At the r2SCAN level, MgZnS2 (P-4m2) shows a lattice thermal conductivity along the a axis at room temperature from the Boltzmann transport equation with r2SCAN of 18.96 W m-1 K-1, a phonon thermal conductivity along b at room temperature from r²SCAN Boltzmann transport calculations of 18.96 W m-1 K-1, a r2SCAN BTE lattice thermal conductivity along c at room temperature of 15.10 W m-1 K-1, a cutoff MFP giving half of the total lattice thermal conductivity at room temperature by the BTE with the r2SCAN meta-GGA of 99.4 nm, an average LTC at room temperature excluding isotope scattering, from r2SCAN Boltzmann transport calculations of 18.61 W m-1 K-1 and a 4ph scattering rate Γ$_{4ph}$ normalised by the total rate for heat-carrying modes at room temperature (BTE with r2SCAN force constants) of 9.3 %. At the r2SCAN+rVV10 level, the (0001) surface of MgAl2S4 (R-3m) shows a surface formation energy of 0.1 J/m2. At the HSE06 level, wurtzite-derived Mg$_2$PN$_3$ shows a net magnetic moment μ of 0.0 Bohr magnetons per atom. At the Boltzmann equation in r2SCAN+rVV10 level, rhombohedral CdAlAsSe (R3m, #160) shows a proportion of κ$_L$ due to wave-like phonon tunnelling at room temperature (Boltzmann equation, r2SCAN) of 0.46 %, a r2SCAN Boltzmann-transport lattice thermal conductivity anisotropy (highest/lowest direction) at room temperature of 1.39, a lowest directional κ$_L$ at room temperature (r2SCAN, phonon BTE) of 9.02 W m-1 K-1, a r2SCAN BTE mode-averaged phonon linewidth normalized by frequency at room temperature of 0.91 % and an isotropic average of the lattice thermal conductivity tensor at room temperature (Boltzmann transport, r2SCAN meta-GGA) of 11.36 W m-1 K-1. According to TASK, Rb2Li2SiO4 (P-1) has a TASK-calculated energy separation between the lowest direct gap and the fundamental gap of 0.12 eV. According to r2SCAN, at 300 K with vibrations, monoclinic Ni$_{19}$Ge$_{12}$ (nickel germanide) (C2, #5) has an equilibrium volume at room temperature (r2SCAN + phonons) of 12.49 Å³/atom. According to an independent-particle absorption spectrum (r2SCAN, shifted to HSE06's gap), tetragonal AgIn$_5$Se$_8$ (silver indium selenide) (P-42m, #111) has a calculated offset of the absorption edge above E$_g$ of 0.13 eV, a 589 nm birefringence of 0.137 and a refractive index at a wavelength of 589 nm of 2.89. At the r2SCAN level, trigonal Er-Rh-Zn compound Er$_3$RhZn$_2$ (P-3m1, #164) shows a bulk modulus of 87 GPa. According to Boltzmann equation in r2SCAN+rVV10, monoclinic ordered ZnSnAs$_{1.5}$P$_{0.5}$ (C2, #5) has a proportion of κ$_L$ due to wave-like phonon tunnelling at room temperature (Boltzmann equation, r2SCAN) of 0.54 %, a r2SCAN Boltzmann-transport lattice thermal conductivity anisotropy (highest/lowest direction) at room temperature of 1.11, a lowest directional κ$_L$ at room temperature (r2SCAN, phonon BTE) of 17.53 W m-1 K-1, a r2SCAN BTE mode-averaged phonon linewidth normalized by frequency at room temperature of 1.05 % and a r²SCAN+rVV10 κ$_l$,avg at room temperature of 18.6 W m-1 K-1. In the lab, ZnSnAs1.5P0.5 (alloy, I-42d) shows a thermal conductivity of 2.8 W/(m K) (300 K, flash thermal diffusivity). According to r2SCAN, hexagonal HfRuSi (hafnium ruthenium silicide) (P-62m, #189) has a cell volume per atom of 16 Å³/atom. According to r2SCAN+rVV10, ZnGeBiAs (I212121) has a bulk modulus of 56 GPa. According to r2SCAN, orthorhombic Pr-Ir-Al compound Pr$_2$Ir$_3$Al$_9$ (Cmcm, #63) has a ρ$_{ph}$(300 K) along the best-conducting direction (r2SCAN) of 27.99 uOhm cm. At the time-dependent r2SCAN level, orthorhombic Fe-Ir compound Fe$_5$Ir$_7$ (Cmmm, #65) shows a main EELS peak energy (TDDFT) of 30.8 eV. According to phonons alone in r2SCAN, at 300 K, NbCuSi (P4/nmm) has a r2SCAN electron mean free path at room temperature, including any spin-orbit correction of 24.5 nm and an intrinsic (phonon-limited) resistivity ρ$_e$-ph at room temperature (r²SCAN plus SOC correction, if any) of 19.69 uOhm cm. At the r2SCAN level, the (10-14) hexagonal Sr-Ga-Sn compound SrGaSn surface (P6$_3$/mmc, #194) shows a surface formation energy of 0.6 J/m2. At the the Boltzmann equation for a metal (on r2SCAN's electron-phonon coupling, with PBEsol's spin-orbit correction) level, tetragonal Y-Ag-Bi compound Y$_5$Ag$_2$Bi (I4/mcm, #140) shows a r2SCAN electron mean free path at room temperature, including any spin-orbit correction of 2.3 nm, an intrinsic (phonon-limited) resistivity ρ$_e$-ph at room temperature (r²SCAN plus SOC correction, if any) of 134.40 uOhm cm, a line resistivity at 8 nm linewidth and 300 K (square cross-section, r2SCAN with any spin-orbit coupling correction) of 117.8 uOhm cm, a Drude relaxation time at room temperature of 8.8 fs, a resistivity along the most resistive direction divided by that along the least resistive (r²SCAN, any spin-orbit correction included) of 1.66 and a r2SCAN electron-phonon resistivity at room temperature in the lowest-resistivity direction, including any SOC correction of 98.69 uOhm cm. At the r2SCAN level, Ga3AlN4 (Pm) shows a lattice thermal conductivity along the a axis at room temperature from the Boltzmann transport equation with r2SCAN of 126.38 W m-1 K-1, a phonon thermal conductivity along b at room temperature from r²SCAN Boltzmann transport calculations of 164.62 W m-1 K-1, a r2SCAN BTE lattice thermal conductivity along c at room temperature of 132.12 W m-1 K-1, a cutoff MFP giving half of the total lattice thermal conductivity at room temperature by the BTE with the r2SCAN meta-GGA of 607.7 nm, an average LTC at room temperature excluding isotope scattering, from r2SCAN Boltzmann transport calculations of 152.03 W m-1 K-1 and a 4ph scattering rate Γ$_{4ph}$ normalised by the total rate for heat-carrying modes at room temperature (BTE with r2SCAN force constants) of 3.0 %. According to r2SCAN+rVV10, tetragonal ordered Mg$_{0.5}$Hg$_{0.5}$Te (I-42d, #122) (temperature: 300) has a maximum directional lattice thermal conductivity at room temperature from the Boltzmann transport equation with r2SCAN of 0.72 W m-1 K-1, an average LTC at room temperature excluding isotope scattering, from r2SCAN Boltzmann transport calculations of 0.72 W m-1 K-1, a 4ph scattering rate Γ$_{4ph}$ normalised by the total rate for heat-carrying modes at room temperature (BTE with r2SCAN force constants) of 33.9 %, a cutoff MFP giving half of the total lattice thermal conductivity at room temperature by the BTE with the r2SCAN meta-GGA of 32.8 nm, a lattice thermal conductivity along the a axis at room temperature from the Boltzmann transport equation with r2SCAN of 0.71 W m-1 K-1 and a phonon thermal conductivity along b at room temperature from r²SCAN Boltzmann transport calculations of 0.71 W m-1 K-1. According to HSE06, LuAuS2 (P63/mmc) has a calculated bandgap energy of 2.6 eV. According to r2SCANh, Zr3TiO8 (I-42m) has a clamped-ion dielectric permittivity ε(∞) of 4.97, a lowest optical phonon frequency at Γ of 106 cm^-1 and a top of the phonon spectrum at Γ with the LO–TO correction applied of 814 cm^-1. At the anisotropic Eliashberg theory in r2SCAN level, rhombohedral Rh-Zn compound Rh$_3$Zn$_4$ (R-3, #148) shows an anisotropic Eliashberg T$_c$ (r2SCAN) of 0.0 K. At the HSE06 level, HgP (R-3m) shows a calculated minimum vertical gap between the valence and conduction bands of 0.94 eV. According to r2SCAN+rVV10, tetragonal MgGa$_2$Te$_4$ (magnesium gallium telluride) (I-4, #82) has a maximum directional lattice thermal conductivity at room temperature from the Boltzmann transport equation with r2SCAN of 5.02 W m-1 K-1. According to r2SCAN, harmonic, orthorhombic Er$_4$GaS$_2$ (erbium gallium sulfide) (Cmcm, #63) has a lowest zone-center optical phonon frequency from r2SCAN (imaginary modes shown as negative) of 20 cm^-1, a maximum Γ-point phonon frequency ω$_{max}$ (r²SCAN, no non-analytic term correction) of 311 cm^-1, an ω$_{min}$ at cell-doubling q-points (r2SCAN, negative if imaginary) of 18 cm^-1, a frequency of the leading phonon instability in r²SCAN (negative, 0 if no mode is unstable) of 0 cm^-1, an ω$_{max}$ (r2SCAN) of 313 cm^-1 and a mode-averaged phonon frequency ω$_{avg}$ from the r2SCAN meta-GGA of 156 cm^-1.